Calculated properties

| Formula | Space group | System | expt. | Theory | Result |
|---|---|---|---|---|---|
| ordered HgTe₀.₈Se₀.₂ | I4̄ | - | - | a learned potential, harmonic, on a structure that the potential relaxed and DFT didn't | wavenumber of the lowest-lying q = 0 optical phonon computed with an ML potential (negative for an unstable mode) 19 cm^-1; highest Γ-point phonon frequency without LO-TO splitting (machine-learning potential) 169 cm^-1; lowest phonon frequency at cell-doubling wavevectors from a machine-learning potential (negative if imaginary) 8 cm^-1; imaginary soft-mode frequency from an ML potential (most negative value, 0 if none) 0 cm^-1; highest phonon wavenumber calculated with a machine-learning force field 173 cm^-1; first moment of the normalised phonon DOS from a machine-learned potential 92 cm^-1 |
| copper gallium oxide | Pna2₁ | - | CuGaO2 (rhombohedral delafossite, R-3m): highest zone-centre phonon = 729 cm⁻¹ (Raman spectroscopy) | a learned potential, harmonic, on a structure that the potential relaxed and DFT didn't | wavenumber of the lowest-lying q = 0 optical phonon computed with an ML potential (negative for an unstable mode) 37 cm^-1; highest Γ-point phonon frequency without LO-TO splitting (machine-learning potential) 747 cm^-1; lowest phonon frequency at cell-doubling wavevectors from a machine-learning potential (negative if imaginary) 22 cm^-1; imaginary soft-mode frequency from an ML potential (most negative value, 0 if none) 0 cm^-1; highest phonon wavenumber calculated with a machine-learning force field 757 cm^-1; first moment of the normalised phonon DOS from a machine-learned potential 323 cm^-1 |
| BiScZr₂ | Cmcm | - | - | a learned potential, harmonic, on a structure that the potential relaxed and DFT didn't | wavenumber of the lowest-lying q = 0 optical phonon computed with an ML potential (negative for an unstable mode) 50 cm^-1; highest Γ-point phonon frequency without LO-TO splitting (machine-learning potential) 221 cm^-1; lowest phonon frequency at cell-doubling wavevectors from a machine-learning potential (negative if imaginary) 25 cm^-1; imaginary soft-mode frequency from an ML potential (most negative value, 0 if none) 0 cm^-1; highest phonon wavenumber calculated with a machine-learning force field 221 cm^-1; first moment of the normalised phonon DOS from a machine-learned potential 137 cm^-1 |
| Co₃Mg₄O₃₂P₈SnSr₄ | P1 | - | - | a learned potential, harmonic, on a structure that the potential relaxed and DFT didn't | wavenumber of the lowest-lying q = 0 optical phonon computed with an ML potential (negative for an unstable mode) 54 cm^-1; highest Γ-point phonon frequency without LO-TO splitting (machine-learning potential) 1179 cm^-1; lowest phonon frequency at cell-doubling wavevectors from a machine-learning potential (negative if imaginary) 38 cm^-1; imaginary soft-mode frequency from an ML potential (most negative value, 0 if none) 0 cm^-1; highest phonon wavenumber calculated with a machine-learning force field 1186 cm^-1; first moment of the normalised phonon DOS from a machine-learned potential 461 cm^-1 |
| BaO₁₁Zr₅ | P2₁/c | - | - | a learned potential, harmonic, on a structure that the potential relaxed and DFT didn't | wavenumber of the lowest-lying q = 0 optical phonon computed with an ML potential (negative for an unstable mode) 50 cm^-1; highest Γ-point phonon frequency without LO-TO splitting (machine-learning potential) 813 cm^-1; lowest phonon frequency at cell-doubling wavevectors from a machine-learning potential (negative if imaginary) 34 cm^-1; imaginary soft-mode frequency from an ML potential (most negative value, 0 if none) 0 cm^-1; highest phonon wavenumber calculated with a machine-learning force field 856 cm^-1; first moment of the normalised phonon DOS from a machine-learned potential 351 cm^-1 |
| Bi₇FeSb₂₄Se₄₈ | Cm | element: Fe | - | a learned potential, harmonic, on a structure that the potential relaxed and DFT didn't | wavenumber of the lowest-lying q = 0 optical phonon computed with an ML potential (negative for an unstable mode) 17 cm^-1; highest Γ-point phonon frequency without LO-TO splitting (machine-learning potential) 250 cm^-1; lowest phonon frequency at cell-doubling wavevectors from a machine-learning potential (negative if imaginary) 9 cm^-1; imaginary soft-mode frequency from an ML potential (most negative value, 0 if none) 0 cm^-1; highest phonon wavenumber calculated with a machine-learning force field 250 cm^-1; first moment of the normalised phonon DOS from a machine-learned potential 112 cm^-1 |
| Ba₃In₂O₅Te | P4/mmm | - | - | a learned potential, harmonic, on a structure that the potential relaxed and DFT didn't | wavenumber of the lowest-lying q = 0 optical phonon computed with an ML potential (negative for an unstable mode) 54 cm^-1; highest Γ-point phonon frequency without LO-TO splitting (machine-learning potential) 729 cm^-1; lowest phonon frequency at cell-doubling wavevectors from a machine-learning potential (negative if imaginary) 29 cm^-1; imaginary soft-mode frequency from an ML potential (most negative value, 0 if none) 0 cm^-1; highest phonon wavenumber calculated with a machine-learning force field 758 cm^-1; first moment of the normalised phonon DOS from a machine-learned potential 225 cm^-1 |
| Sr24Sn3SiO32 | Pm-3m | - | - | a learned potential, harmonic, on a structure that the potential relaxed and DFT didn't | wavenumber of the lowest-lying q = 0 optical phonon computed with an ML potential (negative for an unstable mode) 75 cm^-1; highest Γ-point phonon frequency without LO-TO splitting (machine-learning potential) 561 cm^-1; lowest phonon frequency at cell-doubling wavevectors from a machine-learning potential (negative if imaginary) 51 cm^-1; imaginary soft-mode frequency from an ML potential (most negative value, 0 if none) 0 cm^-1; highest phonon wavenumber calculated with a machine-learning force field 592 cm^-1; first moment of the normalised phonon DOS from a machine-learned potential 269 cm^-1 |
| As₄Ba₃Bi | Immm | - | - | a learned potential, harmonic, on a structure that the potential relaxed and DFT didn't | wavenumber of the lowest-lying q = 0 optical phonon computed with an ML potential (negative for an unstable mode) 9 cm^-1; highest Γ-point phonon frequency without LO-TO splitting (machine-learning potential) 250 cm^-1; lowest phonon frequency at cell-doubling wavevectors from a machine-learning potential (negative if imaginary) -14 cm^-1; imaginary soft-mode frequency from an ML potential (most negative value, 0 if none) -14 cm^-1; highest phonon wavenumber calculated with a machine-learning force field 250 cm^-1 |
| (H3O)4HfRuF12 | P-1 | - | - | a learned potential, harmonic, on a structure that the potential relaxed and DFT didn't | wavenumber of the lowest-lying q = 0 optical phonon computed with an ML potential (negative for an unstable mode) 39 cm^-1; highest Γ-point phonon frequency without LO-TO splitting (machine-learning potential) 3292 cm^-1; lowest phonon frequency at cell-doubling wavevectors from a machine-learning potential (negative if imaginary) 23 cm^-1; imaginary soft-mode frequency from an ML potential (most negative value, 0 if none) 0 cm^-1; highest phonon wavenumber calculated with a machine-learning force field 3312 cm^-1; first moment of the normalised phonon DOS from a machine-learned potential 872 cm^-1 |
| PbMg8Cd7O16 | P-1 | - | - | a learned potential, harmonic, on a structure that the potential relaxed and DFT didn't | wavenumber of the lowest-lying q = 0 optical phonon computed with an ML potential (negative for an unstable mode) 81 cm^-1; highest Γ-point phonon frequency without LO-TO splitting (machine-learning potential) 543 cm^-1; lowest phonon frequency at cell-doubling wavevectors from a machine-learning potential (negative if imaginary) 62 cm^-1; imaginary soft-mode frequency from an ML potential (most negative value, 0 if none) 0 cm^-1; highest phonon wavenumber calculated with a machine-learning force field 627 cm^-1; first moment of the normalised phonon DOS from a machine-learned potential 297 cm^-1 |
| cubic boron nitride | - | - | highest zone-centre phonon = 1056 cm⁻¹ (zinc blende (cubic), Raman scattering) | a learned potential, harmonic, on a structure that the potential relaxed and DFT didn't | wavenumber of the lowest-lying q = 0 optical phonon computed with an ML potential (negative for an unstable mode) 1088 cm^-1; highest Γ-point phonon frequency without LO-TO splitting (machine-learning potential) 1088 cm^-1; lowest phonon frequency at cell-doubling wavevectors from a machine-learning potential (negative if imaginary) 495 cm^-1; imaginary soft-mode frequency from an ML potential (most negative value, 0 if none) 0 cm^-1; highest phonon wavenumber calculated with a machine-learning force field 1381 cm^-1; first moment of the normalised phonon DOS from a machine-learned potential 874 cm^-1 |
| Mg7Zn4SnO12 | P3m1 | - | - | a learned potential, harmonic, on a structure that the potential relaxed and DFT didn't | wavenumber of the lowest-lying q = 0 optical phonon computed with an ML potential (negative for an unstable mode) 101 cm^-1; highest Γ-point phonon frequency without LO-TO splitting (machine-learning potential) 612 cm^-1; lowest phonon frequency at cell-doubling wavevectors from a machine-learning potential (negative if imaginary) 55 cm^-1; imaginary soft-mode frequency from an ML potential (most negative value, 0 if none) 0 cm^-1; highest phonon wavenumber calculated with a machine-learning force field 662 cm^-1; first moment of the normalised phonon DOS from a machine-learned potential 319 cm^-1 |
| CaMg₇O₁₆V₈ | P1̄ | - | - | a learned potential, harmonic, on a structure that the potential relaxed and DFT didn't | wavenumber of the lowest-lying q = 0 optical phonon computed with an ML potential (negative for an unstable mode) 167 cm^-1; highest Γ-point phonon frequency without LO-TO splitting (machine-learning potential) 597 cm^-1; lowest phonon frequency at cell-doubling wavevectors from a machine-learning potential (negative if imaginary) 104 cm^-1; imaginary soft-mode frequency from an ML potential (most negative value, 0 if none) 0 cm^-1; highest phonon wavenumber calculated with a machine-learning force field 625 cm^-1; first moment of the normalised phonon DOS from a machine-learned potential 368 cm^-1 |
| BaF₅Rh | C2/c | - | - | a learned potential, harmonic, on a structure that the potential relaxed and DFT didn't | wavenumber of the lowest-lying q = 0 optical phonon computed with an ML potential (negative for an unstable mode) -16 cm^-1; highest Γ-point phonon frequency without LO-TO splitting (machine-learning potential) 604 cm^-1; lowest phonon frequency at cell-doubling wavevectors from a machine-learning potential (negative if imaginary) -19 cm^-1; imaginary soft-mode frequency from an ML potential (most negative value, 0 if none) -29 cm^-1; highest phonon wavenumber calculated with a machine-learning force field 645 cm^-1 |
| Cu₁₅O₁₆Sr₈Tl | C2/m | - | - | a learned potential, harmonic, on a structure that the potential relaxed and DFT didn't | wavenumber of the lowest-lying q = 0 optical phonon computed with an ML potential (negative for an unstable mode) -46 cm^-1; highest Γ-point phonon frequency without LO-TO splitting (machine-learning potential) 674 cm^-1; lowest phonon frequency at cell-doubling wavevectors from a machine-learning potential (negative if imaginary) -78 cm^-1; imaginary soft-mode frequency from an ML potential (most negative value, 0 if none) -78 cm^-1; highest phonon wavenumber calculated with a machine-learning force field 690 cm^-1 |
| ordered Ba₀.₂₅Sr₅.₇₅ZrO₈ | Cmmm | - | - | a learned potential, harmonic, on a structure that the potential relaxed and DFT didn't | wavenumber of the lowest-lying q = 0 optical phonon computed with an ML potential (negative for an unstable mode) 54 cm^-1; highest Γ-point phonon frequency without LO-TO splitting (machine-learning potential) 582 cm^-1; lowest phonon frequency at cell-doubling wavevectors from a machine-learning potential (negative if imaginary) 49 cm^-1; imaginary soft-mode frequency from an ML potential (most negative value, 0 if none) 0 cm^-1; highest phonon wavenumber calculated with a machine-learning force field 583 cm^-1; first moment of the normalised phonon DOS from a machine-learned potential 262 cm^-1 |
| BiCaCl₆K | P3̄1c | - | - | a learned potential, harmonic, on a structure that the potential relaxed and DFT didn't | wavenumber of the lowest-lying q = 0 optical phonon computed with an ML potential (negative for an unstable mode) 32 cm^-1; highest Γ-point phonon frequency without LO-TO splitting (machine-learning potential) 286 cm^-1; lowest phonon frequency at cell-doubling wavevectors from a machine-learning potential (negative if imaginary) 16 cm^-1; imaginary soft-mode frequency from an ML potential (most negative value, 0 if none) 0 cm^-1; highest phonon wavenumber calculated with a machine-learning force field 289 cm^-1; first moment of the normalised phonon DOS from a machine-learned potential 138 cm^-1 |
| C₁₆Si₁₅W | Cm | element: W | - | a learned potential, harmonic, on a structure that the potential relaxed and DFT didn't | wavenumber of the lowest-lying q = 0 optical phonon computed with an ML potential (negative for an unstable mode) 115 cm^-1; highest Γ-point phonon frequency without LO-TO splitting (machine-learning potential) 884 cm^-1; lowest phonon frequency at cell-doubling wavevectors from a machine-learning potential (negative if imaginary) 92 cm^-1; imaginary soft-mode frequency from an ML potential (most negative value, 0 if none) 0 cm^-1; highest phonon wavenumber calculated with a machine-learning force field 956 cm^-1; first moment of the normalised phonon DOS from a machine-learned potential 583 cm^-1 |
| yttrium fluoride | P3̄c1 | - | YF3 (Pnma): highest zone-centre phonon = 514 cm⁻¹ (295 K, polarized Raman) | a learned potential, harmonic, on a structure that the potential relaxed and DFT didn't | wavenumber of the lowest-lying q = 0 optical phonon computed with an ML potential (negative for an unstable mode) 30 cm^-1; highest Γ-point phonon frequency without LO-TO splitting (machine-learning potential) 498 cm^-1; lowest phonon frequency at cell-doubling wavevectors from a machine-learning potential (negative if imaginary) 58 cm^-1; imaginary soft-mode frequency from an ML potential (most negative value, 0 if none) 0 cm^-1; highest phonon wavenumber calculated with a machine-learning force field 536 cm^-1; first moment of the normalised phonon DOS from a machine-learned potential 282 cm^-1 |
| B₂₆N₂₇Ru | Cm | - | - | a learned potential, harmonic, on a structure that the potential relaxed and DFT didn't | wavenumber of the lowest-lying q = 0 optical phonon computed with an ML potential (negative for an unstable mode) 43 cm^-1; highest Γ-point phonon frequency without LO-TO splitting (machine-learning potential) 1484 cm^-1; lowest phonon frequency at cell-doubling wavevectors from a machine-learning potential (negative if imaginary) 23 cm^-1; imaginary soft-mode frequency from an ML potential (most negative value, 0 if none) 0 cm^-1; highest phonon wavenumber calculated with a machine-learning force field 1609 cm^-1; first moment of the normalised phonon DOS from a machine-learned potential 823 cm^-1 |
| AuO₂Sc | P6₃/mmc | - | - | a learned potential, harmonic, on a structure that the potential relaxed and DFT didn't | wavenumber of the lowest-lying q = 0 optical phonon computed with an ML potential (negative for an unstable mode) 45 cm^-1; highest Γ-point phonon frequency without LO-TO splitting (machine-learning potential) 728 cm^-1; lowest phonon frequency at cell-doubling wavevectors from a machine-learning potential (negative if imaginary) 21 cm^-1; imaginary soft-mode frequency from an ML potential (most negative value, 0 if none) 0 cm^-1; highest phonon wavenumber calculated with a machine-learning force field 737 cm^-1; first moment of the normalised phonon DOS from a machine-learned potential 328 cm^-1 |
| FeSb₃C₈N₈H₂₀F₂₄ | P1 | - | - | a learned potential, harmonic, on a structure that the potential relaxed and DFT didn't | wavenumber of the lowest-lying q = 0 optical phonon computed with an ML potential (negative for an unstable mode) 31 cm^-1; highest Γ-point phonon frequency without LO-TO splitting (machine-learning potential) 3444 cm^-1; lowest phonon frequency at cell-doubling wavevectors from a machine-learning potential (negative if imaginary) 23 cm^-1; imaginary soft-mode frequency from an ML potential (most negative value, 0 if none) 0 cm^-1; highest phonon wavenumber calculated with a machine-learning force field 3450 cm^-1; first moment of the normalised phonon DOS from a machine-learned potential 872 cm^-1 |
| Mg₁₆MnP₁₆Sr₇ | Cm | element: Mn | - | a learned potential, harmonic, on a structure that the potential relaxed and DFT didn't | wavenumber of the lowest-lying q = 0 optical phonon computed with an ML potential (negative for an unstable mode) 58 cm^-1; highest Γ-point phonon frequency without LO-TO splitting (machine-learning potential) 374 cm^-1; lowest phonon frequency at cell-doubling wavevectors from a machine-learning potential (negative if imaginary) 42 cm^-1; imaginary soft-mode frequency from an ML potential (most negative value, 0 if none) 0 cm^-1; highest phonon wavenumber calculated with a machine-learning force field 390 cm^-1; first moment of the normalised phonon DOS from a machine-learned potential 222 cm^-1 |
| N₁₆SiTi₇Zn₈ | P1 | - | - | a learned potential, harmonic, on a structure that the potential relaxed and DFT didn't | wavenumber of the lowest-lying q = 0 optical phonon computed with an ML potential (negative for an unstable mode) 123 cm^-1; highest Γ-point phonon frequency without LO-TO splitting (machine-learning potential) 832 cm^-1; lowest phonon frequency at cell-doubling wavevectors from a machine-learning potential (negative if imaginary) 82 cm^-1; imaginary soft-mode frequency from an ML potential (most negative value, 0 if none) 0 cm^-1; highest phonon wavenumber calculated with a machine-learning force field 920 cm^-1; first moment of the normalised phonon DOS from a machine-learned potential 405 cm^-1 |
| BiMoO₄ | Cmcm | - | - | a learned potential, harmonic, on a structure that the potential relaxed and DFT didn't | wavenumber of the lowest-lying q = 0 optical phonon computed with an ML potential (negative for an unstable mode) 48 cm^-1; highest Γ-point phonon frequency without LO-TO splitting (machine-learning potential) 739 cm^-1; lowest phonon frequency at cell-doubling wavevectors from a machine-learning potential (negative if imaginary) 34 cm^-1; imaginary soft-mode frequency from an ML potential (most negative value, 0 if none) 0 cm^-1; highest phonon wavenumber calculated with a machine-learning force field 819 cm^-1; first moment of the normalised phonon DOS from a machine-learned potential 335 cm^-1 |